AlPd2Y in P6_3/mmc, pressurized to 9 GPa
functional: PET-OMAD-S (machine-learned potential)
volume per atom: 17 Å³/atom

AlGaIn4N6 in P3m1
functional: BLYP
remark: doubtful: it includes the strain energy of another functional's geometry
heat of formation: -0.1 eV atom⁻¹

GeC in P-6m2, -2% (0001) biaxial strain
functional: DFT (LDA)
calculated band-gap energy: 0.3 eV

SnCaP2O8 in C2/m
functional: DFT (r2SCAN)
effective mass of electrons: 0.66 m0

Ta2CrMn in P4/mmm
functional: SevenNet-0 (machine-learned potential)
elastic modulus C44: 13.17 GPa
polycrystalline Poisson's ratio ν (Hill average): 0.433
polycrystalline longitudinal elastic wave velocity v_l: 4.618 km s⁻¹
S-wave velocity of the polycrystalline material: 1.591 km s⁻¹
elastic Debye temperature θ_D: 220.8 K

Ni3CoFe6 in Amm2
functional: SOGGA
heat of formation: 0.0 eV atom⁻¹

ordered Nb0.5Ta0.5WSi in Fmm2
functional: hybrid DFT (HSE06)
volume per atom: 15 Å³/atom

MnPt2 in Immm
functional: MACE-MPA-0 (machine-learned potential)
remark: not the ground state
lowest zone-center optical phonon frequency (negative if imaginary): 80.57 cm⁻¹

V5Si in Cmmm, pressurized to 1.5 GPa
functional: DFT-PBEsol
lowest zone-center optical phonon frequency (negative if imaginary): 138.3 cm⁻¹

BaNiCu2 in R-3m
functional: mBEEF
volume per atom: 21 Å³/atom

SrO2 in Pna2_1, at the lattice parameters of CaO2
functional: HSE06+BSE
E_b (lowest direct exciton): 2.247 eV
energy of the first bright exciton: 5.142 eV
n_BSE(589 nm): 1.907

RuO2 in P42/mnm, +5.4% shear strain between [110] and [001]
functional: hybrid DFT (HSE06)
calculated band-gap energy: 0.0 eV
experiment: unstrained RuO2 (P42/mnm): band gap = 0 eV (a metal, no gap)

SnGe2STe2 in P3m1, pressurized to 1 GPa
functional: rSCAN
calculated band-gap energy: 0.6 eV

MgAuCsTe2 in Cmme, -1.5% (010) biaxial strain
functional: DFT (r2SCAN)
remark: without LO-TO splitting
highest phonon wavenumber at q = 0 (without LO–TO splitting): 290 cm⁻¹

Be2MgTe3 in Cc
functional: DFT (LDA)
remark: doubtful: it includes the strain energy of another functional's geometry
heat of formation: -0.5 eV atom⁻¹

GaMnInF6 in P312, -3% (0001) biaxial strain
functional: PBEsol+U
net spin moment: 0.6 μB/atom

CoSi2 in I4/mcm, pressurized to 1.5 GPa
functional: DFT (r2SCAN)
change in cell volume: -0.758 %

Hf3ZrPd8 in Immm
functional: DFT (r2SCAN)
average distance between Zr and its 10 nearest neighbours: 2.831 Å

ordered In0.25Ga0.75As in R3m
functional: PET-MAD-S 1.6 (machine-learned potential)
orientation-averaged phonon thermal conductivity at 300 K: 18.74 W/(m K)
basal-plane (⊥ c) lattice thermal conductivity at T = 300 K: 21.21 W/(m K)
c-axis component of the lattice thermal conductivity tensor at 300 K: 13.82 W/(m K)
average lattice thermal conductivity of the isotopically pure crystal at 300 K: 18.98 W/(m K)

CuZr6Si2 in P-62m
functional: optB88-vdW
volume per atom: 20 Å³/atom

SnAgKCl6 in P312
functional: PET-OMat-S (machine-learned potential)
volume per atom: 31 Å³/atom

Sc3Ir2Cu in Cmmm
functional: DFT (r2SCAN)
heat of formation: -0.9 eV atom⁻¹

PbSn4 in I4/m
functional: hybrid DFT (HSE06)
remark: without LO-TO splitting
highest phonon wavenumber at q = 0 (without LO–TO splitting): 90 cm⁻¹

SrSiSO6 in P312
functional: DFT (r2SCAN)
remark: without LO-TO splitting
highest phonon wavenumber at q = 0 (without LO–TO splitting): 899 cm⁻¹

Cu3Au-type InPt3, -0.8% (111) biaxial strain
functional: DFT (r2SCAN)
DOS within ~0.2 eV of E_F: 0.705 states/eV per atom
average electron speed at the Fermi level: 4.253 10⁵ m/s
E_strained − E_unstrained: 2.209 meV per atom
mean in-plane normal stress in the tension-positive convention: -2.885 GPa

RhCr in P4/mmm
functional: WC
DOS within ~0.4 eV of E_F: 1.098 states/eV per atom

ordered GeS0.5Se1.5 in Cm, -1.2% (001) biaxial strain
functional: r2SCAN+D3(BJ)
E_strained − E_unstrained: 1.684 meV per atom
mean in-plane normal stress in the tension-positive convention: -0.809 GPa

CdNbBr4 in C2/m, at the lattice parameters of NbCdI4
functional: HSE06+D3(BJ)
calculated band-gap energy: 0.0 eV

GaRhRuZr in F-43m, [110]–[001] shear strain: +1.12%
functional: SevenNet-l3i5 (machine-learned potential)
lowest zone-center optical phonon frequency (negative if imaginary): 112.0 cm⁻¹

AgW5 in Cmmm, -2% (001) biaxial strain
functional: DFT-PBEsol
lowest zone-center optical phonon frequency (negative if imaginary): 54.31 cm⁻¹

Ga2AlN2Sb in P3m1
functional: DFT (r2SCAN)
calculated density: 5.348 g/cm3
average nearest-neighbor distance: 2.063 Å
lattice constant a: 3.136 Å
lattice parameter c: 23.06 Å
average nearest-neighbor distance at the 4-coordinate Sb site: 3.036 Å

InIrBe4 in F-43m
functional: DFT-PBEsol
heat of formation: -0.2 eV atom⁻¹